| Crystal | Symmetry | Case | Functional | Remark | Result | experimental value |
|---|---|---|---|---|---|---|
| orthorhombic LuVHg | Fmm2 | -3% equibiaxial strain in (010), other strain components zero | DFT (PBE) | - | largest on-site spin moment 2.492 μ_B | - |
| chalcopyrite-type NaPN2 | - | -2.4% equibiaxial strain in (001), other strain components zero | GLLB-SC | doubtful | directional harmonic mean hole mass ⟨1/mh*⟩⁻¹ 1.842 m_0 | - |
| rhombohedral HgZnSeTe | R3m | [0001] axis strained uniaxially by -1% | DFT (PBE) | - | energy difference ΔE with respect to the unstrained lattice 0.605 meV atom⁻¹; axial stress under uniaxial loading (tensile positive) -0.640 GPa | - |
| cubic AuGaAl | F-43m | - | DFT (PBEsol) | without LO-TO splitting | top zone-centre optical mode 235 cm^-1 | - |
| rhombohedral MgCdSSe | R3m | [11-20] axis strained uniaxially by +2.25% | DFT (PBEsol) | - | mean atomic volume 26 Å³/atom | - |
| orthorhombic ordered W0.25Mo0.75S2 | Imm2 | [100] axis strained uniaxially by +1.5% | PBE+D3(BJ) | - | longest S–neighbour distance in the first coordination sphere 2.412 Å; average strain perpendicular to the loading direction -0.271 % | - |
| Al3B5N8 | Imm2 | - | DFT-LDA | - | calculated E_gap 2.3 eV | - |
| La2PbTiO6 | R-3 | - | MACE-MPA-0+D3(BJ) (machine-learned potential) | - | ΔEf -3.0 eV per atom | - |
| hexagonal ordered In0.5Ga0.5S | P-6m2 | - | PBE+D3(BJ) | - | min. optical phonon freq. at Γ (imag. as negative) 17.97 cm^-1 | - |
| tetragonal CePbCuO4 | I4mm | - | SevenNet-0 (machine-learned potential) | - | C44 7.27 GPa; Poisson's ratio (Voigt–Reuss–Hill average) 0.252 | - |
| monoclinic Pb4SSeTe2 | C2 | - | DFT (PBE) | - | crystal density 7.633 g/cm3; average distance from each atom to its closest neighbor 3.026 Å; a 8.953 Å; b lattice parameter 18.24 Å; lattice constant c 7.781 Å; angle β between the conventional lattice vectors a and c 125.1 ° | - |
| monoclinic BaNCTeCl | P2_1/m | +1.2% equibiaxial strain in (100) | DFT (PBE) | - | a 6.003 Å; b lattice parameter 4.713 Å; lattice constant c 10.38 Å; crystal density 3.749 g/cm3; average distance from each atom to its closest neighbor 2.091 Å; shortest bond length from C to its first coordination sphere 1.184 Å | - |
| L12 Fe3Ni | Pm-3m | -0.5% uniaxial strain along [001] | MACE-MPA-0 (machine-learned potential) | - | energy difference ΔE with respect to the unstrained lattice 0.044 meV atom⁻¹; axial stress under uniaxial loading (tensile positive) -0.237 GPa | - |
| wurtzite gallium phosphide | - | - | HSE03 | - | calculated direct band gap 1.902 eV | GaP (wurtzite, P63mc): band gap 2.13 eV (nanostructure, 4 K) |
| tetragonal CuRhAl2 | P4/mmm | - | DFT (PBE) | - | calculated E_gap 0.0 eV | - |
| rhombohedral Ru2PtNiSi8 | R3m | - | SevenNet-l3i5 (machine-learned potential) | - | C44 36.10 GPa; Poisson's ratio (Voigt–Reuss–Hill average) 0.443; longitudinal acoustic velocity (polycrystalline average) 5.350 km/s; transverse acoustic velocity vT in polycrystalline form 1.707 km/s; θD from the mean sound velocity 235.7 K | - |